Simulation summary

At the SG4 level, Bi substituting for Sn (4-fold site) in SrPdAuSn2 (space group Cmme) (1 in 12) shows a density of states within about 0.4 eV of the Fermi level of 0.446 states/eV per atom. According to HISS, the (112̄0) face of CuGePS (space group R3m, No. 160) (3.7 Å film) (remark: doubtful: it includes the strain energy of another functional's geometry) has a surface energy of 0.52 J/m². At the DFT-PBEsol level, aluminum-site tellurium in chalcopyrite AgAlS₂ (space group I4̄2d, No. 122) (1 in 10) shows a net spin moment of the cell of 1 μB and a largest spin moment on one atom of 0.248 μB. According to DFT-r2SCAN, NiV2O6 (space group C2/c) has a volume of 12.9 Å³ per atom. Experiment gives NiV2O6 (P-1) a volume of 10.88 Å³/atom (diffraction). According to DFT-HSE06, a film with its surfaces parallel to the (100) planes of Ti₂PtNi₂ (about 10 Å thick (on the ordered crystal's own axes)) has a computed band gap of 0.00 eV. According to DFT-r2SCAN, the (110) surface of MgHfZrAg (space group P4mm) (6.7 Å film) has a mean distance to the nearest neighbour of 2.873 Å, a distance between the film's outermost nuclei of 4.512 Å and a shortest distance between two atoms of 2.786 Å. At the rev-vdW-DF2 level, the (001) surface of PbSeO4 (space group P21/c) (3.5 Å film) (remark: doubtful: it includes the strain energy of another functional's geometry) shows a surface energy of 0.39 J/m². According to DFT (LDA), a sheet of ZrBrCl (space group R3m) (4 layers) (remark: doubtful) has a work function of 4.27 eV. At the DFT (LDA) level, a film with its surfaces parallel to the (100) planes of SrTiN₂ (about 10 Å thick) shows an ionization potential of 3.72 eV. At the HSE12s level, Cu₅Si (space group P6̄2m, No. 189) shows a computed band gap of 0.00 eV. At the DFT-PBEsol level, Fe3Pt4PdNi4 (space group Pm) shows a density of states within about 0.4 eV of the Fermi level of 0.968 states/eV per atom, a spin polarisation near the Fermi level of -52.31 % and a largest spin moment on one atom of 3.118 μB. At the DFT (LDA) level, the (110) surface of Ta2SnO6 (space group C2/m) (14.1 Å film) (remark: doubtful: it includes the strain energy of another functional's geometry) shows a surface energy of 0.70 J/m².